{"formula": "scheelite LaNbO4", "case": "Ce substitutional on La (CeLa), 25% Ce substitution", "xc": "HSE06", "total spin moment m_s of the cell [μ_B]": 1, "largest atomic spin magnetic moment [μ_B]": 0.951}
{"formula": "In3GaAl2AsP5", "sg": "Cm", "xc": "HSE06", "cell volume per atom [Å^3/atom]": 23.3}
{"formula": "La6RhSn2", "sg": "P31m", "case": "neutral H interstitial (H_i), 27-atom simulation cell", "xc": "HSE06", "mean density of states in a window of roughly ±0.4 eV centred on E_F [states/eV per atom]": 0.808}
{"formula": "Cs2Ag2TiS4", "sg": "P4_2/mcm", "case": "Zr substitutional on Ti (ZrTi), 1/4 substitution", "xc": "GW (G0W0 from r2SCAN)", "calculated width of the largest electronic gap close to E_F [eV]": 3.121, "calculated energy gap between occupied and unoccupied states [eV]": 3.121, "observed": "undoped Cs2Ag2TiS4 (P42/mcm): band gap = 2.44 eV (optical absorption)"}